DFT results

When KTlCd2F4Cl2 [I4mm] (at 1 GPa) is calculated with r2SCAN, the volume per atom is 20.5 Å³ per atom.
We ran G0W0+BSE on CaSnF6 [P312] (at 8 GPa) and found that its binding energy E_b of the lowest-energy direct exciton is 2.309 eV, its optical gap (lowest bright exciton) is 7.792 eV and its n at 589 nm including e–h interaction is 1.501.
When BaCa4Cd [P4/mmm] (-3% biaxial strain in the (001) plane) is calculated with r2SCAN+D3(BJ)+SOC, the near-Fermi-level density of states (DOS, window half-width ≈ 0.2 eV) is 1.207 states/eV per atom and the mean in-plane stress σ_∥ (positive = tensile) is -0.492 GPa.
We ran Stillinger-Weber (force field) on Zn5S4Te [P3m1] (-3% [1-100] uniaxial strain) and found that its energy relative to the unstrained structure is 7.426 meV/atom and its uniaxial stress σ (positive in tension) is -3.480 GPa.
When In4NP2As [Pm] is calculated with r2SCAN, the calculated density is 5.404 g cm⁻³, the average nearest-neighbour interatomic distance is 2.378 Å, the lattice parameter a is 6.612 Å, the unit-cell edge length b is 4.028 Å, the unit-cell parameter c is 7.039 Å and the conventional unit-cell parameter β is 90.38 deg.
We ran r2SCAN+D3(BJ)-ATM on monoclinic calcium carbide-III (remark: without LO-TO splitting) and found that its ω_max(Γ) is 1938 cm^-1. Measurements on CaC2 (I4/mmm) find a highest zone-centre phonon of 1864 cm⁻¹ (powder, Raman at room temperature).
We ran LDA on YScF6 [Fm-3m] (on the lattice of YGaF6) and found that its calculated direct band gap is 7.439 eV.
We ran HISS+SOC on RaSrBiAsO6 [R3] (cell parameters taken from BaSrBiAsO6) and found that its calculated direct band gap is 4.169 eV.
We ran PBEsol+SOC on ErFe2Si2 [I4/mmm] ((001)-plane biaxial strain: +1%) (remark: doubtful) and found that its near-Fermi-level density of states (DOS, window half-width ≈ 0.2 eV) is 1.990 states/eV per atom.
When Rb2TlKH4 [Cmmm] is calculated with RPA@r2SCAN, the ΔE_f is -0.06 eV per atom.
We ran SOGGA on MgHfSiO5 [Cc] (at 4 GPa) and found that its calculated direct band gap is 4.490 eV.
When MgVI4 [R-3m] (+1.2% uniaxial strain along [11-20]) is calculated with HSE06+D3(BJ), the volume per atom is 31.5 Å³ per atom.
We ran PBEsol on Au2InAlS2Se2 [C2] and found that its bulk modulus B_0 is 40 GPa.
We ran r2SCAN-L on HfV2Al2In2 [Imm2] and found that its volume per atom is 17.4 Å³ per atom.
When Ag2InGaSeTe3 [P1] (at 2 GPa) is calculated with HSE06, the lowest zone-center optical phonon frequency (negative if imaginary) is 26.09 cm^-1.
We ran PBEsol on Sn2PbSi5 [P-42m] (remark: without LO-TO splitting) and found that its ω_max(Γ) is 421 cm^-1.
When KRb2F3 [I4/mmm] is calculated with HSE06+BSE, the binding energy E_b of the lowest-energy direct exciton is 1.469 eV, the optical gap (lowest bright exciton) is 3.603 eV and the n at 589 nm including e–h interaction is 1.454.
When Ge2S3Se [Pm] is calculated with r2SCAN+rVV10 (remark: without LO-TO splitting), the ω_max(Γ) is 380 cm^-1.
We ran PBEsol on Ag3CuCl4 [I-42m] (+3.6% biaxial strain in the (100) plane, other dimensions held) (remark: without LO-TO splitting) and found that its ω_max(Γ) is 213 cm^-1.
When Mg2LaTaO6 [R-3] is calculated with GAM, the ΔE_f is -2.48 eV per atom.
We ran r2SCAN on TaWNb2C4 [Pmm2] and found that its electron-phonon coupling strength λ is 1.100 and its average distance an electron travels between collisions at 300 K is 1.925 nm.
When CsRbS [P63/mmc] is calculated with LDA, the volume per atom is 31.5 Å³ per atom.
We ran SevenNet-0+D3(BJ) (machine-learned potential) on B5P3Sb2 [R3m] ((0001)-plane biaxial strain: +3%) (remark: without LO-TO splitting) and found that its ω_max(Γ) is 711 cm^-1.
When Hg2Ge2P3As [C2] is calculated with r2SCAN, the modulus of rigidity (Hill average) is 37.75 GPa, the VRH Young's modulus is 96.05 GPa, the Poisson's ratio (Voigt–Reuss–Hill average) is 0.272, the isotropic aggregate V_P is 4.334 km s⁻¹, the polycrystalline transverse sound velocity is 2.424 km s⁻¹ and the Debye temperature from elastic constants is 282.2 K.